GW (G₀W₀@PBE) predicts that cubic CsK$_2$Sb (at 6 gigapascals) has a theoretical minimum direct energy gap of 2.323 eV. Experimentally, CsK2Sb (cubic, AlCu2Mn type, Fm-3m) has a band gap of 1.0 eV (p-type).

hybrid DFT (HSE06) gives wurtzite CdO a theoretical minimum direct energy gap of 1.119 eV. As measured, CdO (rock salt, Fm-3m) has a smallest direct gap of 2.3 eV.

DFT (r2SCAN) gives beta-BeO (shear strain of +0.75% between the [100] and [001] directions) a theoretical minimum direct energy gap of 8.077 eV. In experiments on unstrained BeO (P63mc), the band gap is 10.5 eV (300 K, average over anisotropy).

DFT (LDA) predicts that B1 SrO (+1.5% biaxial strain parallel to (001)) has a theoretical minimum direct energy gap of 3.119 eV. In the lab, unstrained SrO (NaCl structure, Fm-3m) shows a smallest direct gap of 5.79 eV (2 K, at X).

hybrid DFT (HSE06) gives indium gallium nitride (In$_2$GaN$_3$) (P-3m1) a theoretical minimum direct energy gap of 1.744 eV.

PBE0@PBE gives rhombohedral GeTe a theoretical minimum direct energy gap of 1.561 eV.

mBJ gives cubic CsSrCl3 (Pm-3m) a theoretical minimum direct energy gap of 7.547 eV.

AM05 predicts that wurtzite AlN (P63mc) has a theoretical minimum direct energy gap of 4.230 eV. As measured, AlN (P63mc) has a band gap of 6.2 eV (wurtzite, 298 K).

PBE0@PBE predicts that TlBiS2 (R-3m) has a theoretical minimum direct energy gap of 1.092 eV. In the lab, TlBiS2 (R-3m) shows a band gap of 0.4 eV.

hybrid DFT (HSE06) predicts that rock-salt PbSe (Fm-3m) has a theoretical minimum direct energy gap of 0.665 eV. As measured, it has a smallest direct gap of 0.29 eV (rocksalt, 300 K, direct).

PBE0@PBE gives KYSe2 (R-3m) a theoretical minimum direct energy gap of 4.456 eV.

GW (G₀W₀@PBE) predicts that rock-salt CaS (Fm-3m) (at 2 gigapascals) has a theoretical minimum direct energy gap of 4.939 eV. Measurements on CaS (NaCl structure, Fm-3m) at ambient pressure find a smallest direct gap of 5.34 eV (2 K, at X).

GW (G₀W₀@PBE) gives rock-salt BaSe (Fm-3m) (-2% biaxial strain parallel to (001)) a theoretical minimum direct energy gap of 3.175 eV. Experiment gives unstrained BaSe (NaCl type, Fm-3m) a smallest direct gap of 3.66 eV (single crystal, 2 K, direct gap at X point).

DFT-PBEsol predicts that C1 Mg1 N2 (R-3m) has a theoretical minimum direct energy gap of 4.496 eV.

revTPSS gives antifluorite Rb$_2$Se (-2.25% biaxial strain parallel to (001)) a theoretical minimum direct energy gap of 2.512 eV.

DFT-PBEsol gives O3-NaRhO$_2$ (-1.5% biaxial strain parallel to (0001)) a theoretical minimum direct energy gap of 1.350 eV. Experiment gives unstrained NaRhO2 (R-3m) a band gap of 1.8 eV (298 K, UV-vis diffuse reflectance).

DFT-PBEsol predicts that Al1 B1 N2 (P-4m2) has a theoretical minimum direct energy gap of 2.922 eV.

HSE03 predicts that antifluorite Mg$_2$Si (under uniaxial strain of +2.4% in the [111] direction) has a theoretical minimum direct energy gap of 2.150 eV. When unstrained Mg2Si (fluorite, Fm-3m) is measured, the smallest direct gap is 2.1 eV (Γ15 to Γ1 transition, from optical spectra).

HSE06@PBE predicts that calcium carbide (CaC$_2$) (I4/mmm) (at 15 gigapascals) has a theoretical minimum direct energy gap of 3.092 eV.

GW (G₀W₀@PBEsol) predicts that antifluorite K$_2$Te (-1% biaxial strain parallel to (001)) has a theoretical minimum direct energy gap of 3.741 eV.

HSE06@PBE predicts that antifluorite Na$_2$Se (+2% biaxial strain parallel to (110), zero out-of-plane strain) has a theoretical minimum direct energy gap of 2.775 eV.

GLLB-SC predicts that c-BN (+2% biaxial strain parallel to (111), zero out-of-plane strain) has a theoretical minimum direct energy gap of 10.98 eV. Experimentally, BN (hexagonal (layered), P63/mmc) has a smallest direct gap of 6.42 eV (film, 300 K, photocurrent excitation spectroscopy).

DFT-PBEsol predicts that alpha-Li$_2$O (at 10 gigapascals) has a theoretical minimum direct energy gap of 6.093 eV.

HSE06@PBE predicts that α-quartz SiO$_2$ (P3$_1$21) (+1% biaxial strain parallel to (0001)) has a theoretical minimum direct energy gap of 7.926 eV. In the lab, unstrained SiO2 (P42/mnm) shows an optical gap of 8.75 eV (single crystal, 290 K, optical absorption threshold).